Simulation summary

formula & space group & observed & method & remark & volume per atom [Å^3/atom] \\
\hline
YLaNi4Ga2 & P-6m2 & - & r²SCAN+rVV10 & - & 17.1 \\
MgNaAs & P4/nmm & volume 23.26 Å³/atom (diffraction) & r²SCAN+rVV10 & - & 22.6 \\
Al$_{2}$Mo$_{3}$W$_{3}$C$_{4}$ & P$\bar{3}$m1 & - & SOGGA & - & 12.2 \\
Mg$_{3}$PbSeTe$_{3}$ & Pmm2 & - & SevenNet-l3i5 (machine-learned potential) & - & 36.0 \\
Tl$_{2}$Al$_{2}$OSe$_{3}$ & P3m1 & - & HSE06 & - & 20.6 \\
Zn$_{3}$Cd$_{2}$SnTe$_{6}$ & P3m1 & - & PET-OMat-S (machine-learned potential) & - & 34.2 \\
Co$_{5}$Hf & Cmmm & - & HSE06 & doubtful: the cell isn't fully relaxed & 13.3 \\
PdCoSi & F$\bar{4}$3m & - & r2SCAN & - & 13.6 \\